DFT results

[LDA] CoMnV2O7 (C2, No. 5): net spin moment = 0.55 μB/atom
[PBE0] CdFe2O4 (I4_1/amd, No. 141): net spin moment = 0.00 μB/atom
[SCAN] RhCo11 (Pmm2, No. 25): net spin moment = 1.65 μB/atom
[PBE+D3(BJ)] VSSe (P3m1, No. 156), on the lattice of NbSSe: net spin moment = 0.27 μB/atom
[r²SCAN] FePd (R-3m): net spin moment = 1.70 μB/atom [measured: FePd (alloy, Fm-3m): saturation moment per atom = 1.685 μB (magnetic induction)]
[PBE+D3(BJ)] V2S2SeTe (P3m1, No. 156), on the lattice of Sn2S2SeTe: net spin moment = 0.37 μB/atom
[PW91] Y2Mn2O3S3 (P-4m2, No. 115): net spin moment = 0.76 μB/atom
[r²SCAN] CoCu (R-3m, No. 166): net spin moment = 0.88 μB/atom
[PBE] Mg5CuO6 (C2/m): net spin moment = 0.08 μB/atom
[revPBE] VFe3N (Pm-3m, No. 221) (remark: doubtful): net spin moment = 0.69 μB/atom
[PBE+U] KMnMo2O8 (C2/m, No. 12): net spin moment = 0.00 μB/atom
[LDA] CdMnTe2 (Cm), +3.6% uniaxial strain along [010]: net spin moment = 0.00 μB/atom
[LDA] gamma′-Fe3PdN: net spin moment = 1.45 μB/atom
[PBEsol] Co2Pt3PdSi3 (Amm2, No. 38), +1.5% uniaxial strain along [100]: net spin moment = 0.22 μB/atom
[r²SCAN] KNiBO3 (P2_12_12_1, No. 19): net spin moment = 0.00 μB/atom
[r²SCAN] TiBr3, sheet: net spin moment = 0.25 μB/atom
[r²SCAN] AuCo4In3 (P-6m2, No. 187), at 5 GPa: net spin moment = 0.94 μB/atom
[HSE03] Ca2TiCrO6 (P4/mmm): net spin moment = 0.20 μB/atom
[PBEsol] NiHfO3 (R-3, No. 148): net spin moment = 0.40 μB/atom
[PBE+U] BaFe2N2O8 (P1, No. 1): net spin moment = 0.61 μB/atom
[r²SCAN] Cs4Rb2Mn2O5 (C2/m, No. 12): net spin moment = 0.00 μB/atom
[mBJ] HfV3O8 (P-4m2, No. 115): net spin moment = 0.25 μB/atom
[PBE] Fe3NiC4 (Cm, No. 8): net spin moment = 0.71 μB/atom
[PBE+U] Pb2V4O9F2 (C2/m): net spin moment = 0.00 μB/atom
[revPBE] VFe6Co5 (Cmmm), +2.25% shear strain between [100] and [010] (remark: doubtful): net spin moment = 1.91 μB/atom
[HSE06] La2CoSnO6 (Fm-3m, No. 225): net spin moment = 0.30 μB/atom
[PBE] Fe6PtGe (P4/mmm, No. 123), -2.4% uniaxial strain along [001], other dimensions held: net spin moment = 1.78 μB/atom
[PBE] Co4Pd (Cmcm, No. 63), -1.5% uniaxial strain along [100]: net spin moment = 1.45 μB/atom
[LDA] LuFeTe3 (Pm-3m, No. 221), on the lattice of LaFeTe3 (remark: doubtful): net spin moment = 0.39 μB/atom
[r2SCAN+rVV10] tetragonal FeTe: net spin moment = 1.26 μB/atom
[r2SCAN+rVV10] BaCaCr2O6 (P4/mmm, No. 123), spins ferromagnetic: net spin moment = 0.40 μB/atom
[PBE] Li3Ba4Co2P6 (Cmcm, No. 63): net spin moment = 0.05 μB/atom